First-principles data

compound  space group  case  theory  remark  result  lab value
HfZr2TiS8  P-4m2  -  GGA-PBE  -  hole conductivity effective mass (directional harmonic mean) 0.301 m0  -
Ge5Si  Imm2, no. 44  -  GFN1-xTB (tight binding)  -  lowest ω_opt(Γ) (< 0 if imaginary) 65.80 cm⁻¹  -
HfTiO4  P-4m2  -  GGA-PBE  -  lowest ω_opt(Γ) (< 0 if imaginary) -138.0 cm⁻¹  -
BST 50/50  P4/mmm, no. 123  under biaxial strain of +1.2% in the (100) plane  revPBE  -  electron effective mass 0.62 m0  -
zincblende gallium monophosphide  -  -  PBE+D3(BJ)  without LO-TO splitting  highest phonon wavenumber at q = 0 (without LO–TO splitting) 367 cm⁻¹  highest zone-centre phonon 364.8 cm⁻¹ (far-infrared ellipsometry)
Al2SeS  R3m  -1.2% biaxial strain in the (0001) plane  PBE+D3(BJ)  -  electron effective mass 0.50 m0  -
NiAl2  I4/mmm, no. 139  -  MACE-MPA-0 (machine-learned potential)  -  volume 13 Å^3/atom  -
RuCo2Ni2Si10  R3m, no. 160  under biaxial strain of +2.4% in the (0001) plane  GGA-PBEsol  -  mean density of states in a window of roughly ±0.4 eV centred on EF 0.324 states/eV per atom; E_strained − E_unstrained 11.58 meV/atom; average of the two in-plane principal stresses (tension taken as positive) 6.133 GPa  -
Ga2NP  P-3m1, no. 164  -  PET-OMAD-S (machine-learned potential)  doubtful: it includes the strain energy of another functional's geometry  E_f 0.2 eV atom⁻¹  -
HfNb2CN2  P3m1, no. 156  shear strain of +2.25% between the [1-100] and [0001] directions  GGA-PBE  -  mean density of states in a window of roughly ±0.2 eV centred on EF 0.408 states/eV per atom  -
Pt2IrIn  P4/mmm, no. 123  -  GGA-PBEsol  -  incompressibility 247 GPa  -
CuAl5  R-3c, no. 167  -  PET-OMat-S (machine-learned potential)  -  incompressibility 79 GPa  -
GeSSe  P3m1, no. 156  in the SnSSe lattice  DFT-LDA  without LO-TO splitting  highest phonon wavenumber at q = 0 (without LO–TO splitting) 308 cm⁻¹  -
Mg3ZnS4  Pm-3m, no. 221  -  GGA-PBE  -  volume 18 Å^3/atom  -
Ni4BC  I422, no. 97  -  PET-OMat-S (machine-learned potential)  without LO-TO splitting  highest phonon wavenumber at q = 0 (without LO–TO splitting) 487 cm⁻¹  -
PbCaTi2O6  R3m, no. 160  -3% biaxial (0001) strain at constant perpendicular cell length  PET-MAD-S 1.6 (machine-learned potential)  -  E_strained − E_unstrained 27.40 meV/atom; average of the two in-plane principal stresses (tension taken as positive) -13.24 GPa  -